First-principles data

crystal, symmetry, case, experimental value, theory, remark, result
Pt3Pd3GeSi2, Amm2, -2.4% biaxial strain in the (001) plane, -, DFT (PBEsol), -, a 3.404 angstrom; b 11.04 angstrom; lattice parameter c 6.890 angstrom; density ρ 13.26 g/cm³; mean NN distance 2.444 angstrom; minimum first-shell distance around Pd 2.377 angstrom
NbMn2Al, "Fm-3m, no. 225", NM calculation, -, DFT (PBE), -, volume per atom 13 Å³/atom
awaruite (FeNi3), -, -, "ordered moment 2.99 μB (Cu3Au type, for Fe, ordered state)", DFT (PBEsol), -, electronic DOS g(E_F) 0.766 states/eV per atom; average band velocity magnitude at E_F 2.882 10⁵ m/s; spin polarization around the Fermi energy -58.93 %; largest single-site spin moment (m_max) 2.832 Bohr magnetons
Nb4C3Si, P63/mmc, "-3% uniaxial strain along [0001], other dimensions held", -, r2SCAN meta-GGA, -, tension-positive uniaxial stress -12.44 GPa
Ag2CuPb, Pmn21, -, -, r2SCAN meta-GGA, -, heat of formation 0.2 eV atom⁻¹
TaW4Ti3, "Cmmm, no. 65", -, -, PW91, -, volume per atom 17 Å³/atom
PdAu3Sn, "P3m1, no. 156", "-2.25% equibiaxial strain in (0001), other strain components zero", -, revTPSS, -, density of states within about 0.2 eV of the Fermi energy 0.418 states/eV per atom
NbWS4, -, free-standing 2D crystal, -, DFT (PBEsol), -, E_vac − E_F 6.0 eV
CoFe, R-3m, -, -, DFT (PBE), doubtful: it includes the strain energy of another functional's geometry, ΔE relative to the CsCl-type structure 131.8 meV/atom
Pb2MgSSe2, "Immm, no. 71", -, -, MACE-MPA-0 (machine-learned potential), without LO-TO splitting, maximum zone-center phonon frequency (no LO-TO splitting) 217 cm⁻¹
CaMnPt6Al3, "P6_3/mmc, no. 194", -, -, DFT (PBE), -, heat of formation -0.7 eV atom⁻¹
rocksalt InSb, "Fm-3m, no. 225", -, InSb (F-43m): volume 33.85 Å³/atom (diffraction), SevenNet-l3i5 (machine-learned potential), -, volume per atom 29 Å³/atom
CoIrSi2, "P2_1, no. 4", -, -, DFT (PBE), -, avg. NN distance at the Ir site (13 neighbors) 2.664 angstrom
h-BN, "P6_3/mmc, no. 194", -, volume 9.04 Å³/atom (diffraction), GFN1-xTB (tight binding), -, volume per atom 9 Å³/atom
Al2ScInN4, P2/m, -, -, MACE-MPA-0 (machine-learned potential), -, "isotropic shear modulus μ (Hill approximation) 127.5 GPa; modulus of elasticity (Hill average) 318.7 GPa; Poisson's ratio ν_H in the Hill approximation 0.249; speed of sound (longitudinal, polycrystalline) 8.405 km s⁻¹; v_t (polycrystal) 4.858 km s⁻¹; Debye temperature from elastic constants 736.5 K"
GeSiO4, "C222_1, no. 20", -1% uniaxial strain parallel to [001], -, PET-OMat-S (machine-learned potential), -, volume per atom 15 Å³/atom
rocksalt AlN, -, -, "AlN (F-43m): smallest direct gap 5.93 eV (film, spectroscopic ellipsometry)", HSE06@PBE, -, computed minimum direct band gap 7.134 eV
LiLaSn2O6, "I-42m, no. 121", -, -, DFT (PBEsol), -, CBM effective mass 0.31 m_e
Zr2AlC MAX phase, P63/mmc, "-3% biaxial strain in the (0001) plane, other dimensions held", -, DFT (PBEsol), -, density of states within about 0.2 eV of the Fermi energy 0.408 states/eV per atom; energy relative to the unstrained structure 34.86 meV/atom; mean in-plane stress σ_∥ (positive = tensile) -11.45 GPa
C16 Zr2Ni, "I4/mcm, no. 140", "(001) biaxial strain, ε = +2%", -, EAM (force field), -, energy relative to the unstrained structure 6.272 meV/atom; mean in-plane stress σ_∥ (positive = tensile) 2.759 GPa
Ba2PCl, R-3m, -, volume 35.15 Å³/atom (diffraction), DFT-LDA, -, volume per atom 33 Å³/atom
VNb2N3, "P-6m2, no. 187", -, -, SevenNet-0 (machine-learned potential), -, volume per atom 11 Å³/atom
Cu3Al, Pmmn, -1% biaxial strain in the (001) plane, -, EAM (force field), doubtful: it relaxed to a cell whose proportions differ from the given one's by over 8%, volume per atom 12 Å³/atom
ZnSiN2, R3m, +0.5% biaxial strain in the (0001) plane, -, DFT (PBE), -, lowest q = 0 optical phonon frequency ν_opt (minus sign if imaginary) 165.9 cm⁻¹
Pb2ZrTiO6, "P4mm, no. 99", -, -, rev-vdW-DF2, doubtful, CBM effective mass 0.89 m_e
Zn2SeS, "P3m1, no. 156", +1% uniaxial strain parallel to [11-20], -, HSE06 hybrid DFT, -, computed E_gap 2.7 eV
HfTiSn2O8, P3m1, "+1.5% uniaxial strain along [0001], other dimensions held", -, DFT (PBEsol), -, directionally averaged hole effective mass (harmonic mean) 2.969 m_e; energy relative to the unstrained structure 2.057 meV/atom; tension-positive uniaxial stress 1.557 GPa
InSbSe3, R3m, "+1.5% biaxial strain in the (0001) plane, other dimensions held", -, r2SCAN+D3(BJ), -, directionally averaged hole effective mass (harmonic mean) 0.579 m_e; energy relative to the unstrained structure 4.383 meV/atom; mean in-plane stress σ_∥ (positive = tensile) 1.728 GPa
GaAlP2, "P-4m2, no. 115", -, -, DFT (PBEsol), -, heat of formation -0.5 eV atom⁻¹
cubic antiperovskite Li3OCl, -, -, a = 3.91 Å (antiperovskite), DFT (PBEsol), -, a 3.841 angstrom; density ρ 2.117 g/cm³; mean NN distance 2.080 angstrom; minimum first-shell distance around O 1.921 angstrom; maximum first-shell bond length around oxygen 1.921 angstrom
PtCoSi2, "Pmc2_1, no. 26", -, -, DFT (PBE), -, computed E_gap 0.0 eV
InGaO3, "R-3, no. 148", +1.6% uniaxial strain parallel to [0001], -, DFT (PBEsol), -, energy relative to the unstrained structure 1.522 meV/atom; tension-positive uniaxial stress 3.419 GPa